Calculated properties

α-diplatinum silicide | MS1 | density of states N(E) averaged over approximately EF ± 0.2 eV: 0.246 states/eV per atom | average electron speed at the Fermi level: 10.36 10⁵ m/s
rhombohedral scandium tin antimonide (Sc2SnSb) [R-3m, rhombohedral] | PBEsol | bulk modulus B0: 68 GPa
tetragonal ordered Cd0.25Zn0.75Se [P-4m2, tetragonal], (110) in-plane biaxial strain of +0.75% | CHGNet 0.3.0 (machine-learned potential) | mean atomic volume: 25 Å3/atom
TiTaMo4 [Cmmm] | PBEsol | calculated energy band gap: 0.0 eV
HfSnS2Te2 [P3m1], +3% uniaxial strain along [11-20], other dimensions held | r2SCAN+D3(BJ) | density of states N(E) averaged over approximately EF ± 0.2 eV: 0.155 states/eV per atom | E_strain: 6.780 meV per atom | uniaxial stress σ (positive in tension): 2.577 GPa
Mo6B3C [Amm2] | rVV10 | formation enthalpy: -0.1 eV per atom
tetragonal SrAgPO4 [I-4, tetragonal], using the CaAgPO4 cell parameters | r2SCAN | softest optical mode frequency at q = 0 (negative if unstable): -83.43 cm-1 | average ε∞: 2.680 | directionally averaged long-wavelength refractive index: 1.637 | Δn (ne − no): -0.017
CdLaY [Cmcm] | HSE06 | density of states N(E) averaged over approximately EF ± 0.2 eV: 0.657 states/eV per atom
Sr2MgGa7 [C222] | PET-MAD-S 1.6 (machine-learned potential) | GH: 33.25 GPa | polycrystalline Young's modulus (Hill): 81.31 GPa | Γ-point frequency of the computational cell's topmost phonon branch: 262.8 cm-1 | νH: 0.223 | polycrystalline longitudinal sound velocity: 4.169 km/s | polycrystalline shear wave velocity: 2.490 km/s
monoclinic ordered As2Se1.5Te1.5 [Cm, monoclinic], -3% equibiaxial strain in (100), other strain components zero | GW (G0W0@r2SCAN) | calculated energy band gap: 0.5 eV; vs expt.: unstrained As2Se1.5Te1.5 (alloy, amorphous): optical gap 0.94 eV (optical absorption edge)
Li2TlGaS4 [I-4] | PBEsol | calculated minimum direct band gap: 1.822 eV
orthorhombic AgHS [Aem2, orthorhombic], (100) in-plane biaxial strain of +0.75% | G0W0+BSE | real part of the complex refractive index at 589 nm with excitonic effects: 2.428
cubic intermetallic TaZrWMo [F-43m, cubic] | PET-OMAD-S (machine-learned potential) | mean atomic volume: 17 Å3/atom
Si2CGe [P-4m2], at 2.5 GPa | PBEsol | density of states N(E) averaged over approximately EF ± 0.2 eV: 0.222 states/eV per atom | average electron speed at the Fermi level: 5.514 10⁵ m/s | orientationally averaged unscreened plasma frequency: 3.731 eV | unscreened plasma energy in the basal plane: 4.121 eV | Drude plasma frequency for light polarized along c: 2.790 eV | bulk resistivity × MFP, directional mean: 21.70 10⁻¹⁶ Ω m²
tetragonal rubidium sodium copper oxide (RbNa2CuO2) [I4mm, tetragonal] | PET-MAD-S 1.6+D3(BJ) (machine-learned potential) | elastic stiffness c11: 76.20 GPa | elastic stiffness c12: 23.65 GPa | elastic stiffness c13: 33.06 GPa | elastic stiffness c33: 48.97 GPa | elastic stiffness c44: -2.70 GPa
ScRhNiCu [F-43m] | PET-OMat-S (machine-learned potential) | formation enthalpy: -0.4 eV per atom
orthorhombic intermetallic Mg4Al [Immm, orthorhombic] | SCAN (remark: doubtful: it includes the strain energy of another functional's geometry) | formation enthalpy: 0.0 eV per atom
monoclinic intermetallic TaWRu4Rh2 [C2/m, monoclinic] | r2SCAN | calculated energy band gap: 0.0 eV
tetragonal CdInGaSnAs4 [I-4, tetragonal] | r2SCAN+D3(BJ) (remark: doubtful: it includes the strain energy of another functional's geometry) | formation enthalpy: -0.3 eV per atom
Co3RuGeSi3 [R3] | PBEsol | net spin moment: 0.1 μ_B/atom
hexagonal tin zinc oxide (SnZnO2) [P63mc, hexagonal] | r2SCAN+rVV10 (remark: without LO-TO splitting) | highest-frequency Γ mode without LO–TO splitting: 509 cm-1
tetragonal hafnium nickel antimonide (HfNi6Sb) [P4/mmm, tetragonal] | optB88-vdW | formation enthalpy: -0.3 eV per atom
tetragonal intermetallic MgMnCo2 [P4/mmm, tetragonal], (001) in-plane biaxial strain of -2.25% | HSE03 (remark: doubtful: it relaxed to a cell whose proportions differ from the given one's by over 8%) | calculated energy band gap: 0.0 eV
tetragonal intermetallic MgIr4Zn2Ga [P4/mmm, tetragonal] | r2SCAN | formation enthalpy: -0.3 eV per atom
monoclinic intermetallic Fe2Pt3Mn [C2/m, monoclinic] | PBEsol (remark: not the ground state) | softest optical mode frequency at q = 0 (negative if unstable): 86.44 cm-1
Y4Au3Li [P4/mmm] | PBEsol | lattice constant a: 3.596 Å | lattice constant c: 14.20 Å | mass per unit volume: 8.626 g/cm³ | ⟨dNN⟩: 3.051 Å
triclinic MgIn2SeSTe2 [P1, triclinic] | TASK | calculated energy band gap: 2.4 eV
tetragonal ordered HgS0.8Te0.2 [I-4, tetragonal] | PET-OMat-S+D3(BJ) (machine-learned potential) | formation enthalpy: -0.2 eV per atom
tetragonal ordered Mg0.2Cd0.8S [I-4m2, tetragonal] | r2SCAN | static dielectric constant: 8
orthorhombic K2MgH3F [Immm, orthorhombic], (001) in-plane biaxial strain of +1% | r2SCAN+D3(BJ) | calculated minimum direct band gap: 4.511 eV
Rb2CdZn2O4 [C2/m] | r2SCAN (remark: doubtful) | orientationally averaged effective hole mass (harmonic average): 1.692 mₑ
orthorhombic intermetallic RuGa2 [Fddd, orthorhombic] | LDA | formation enthalpy: -0.5 eV per atom; vs expt.: formation enthalpy -123 kJ/mol (powder, high-temperature direct synthesis calorimetry)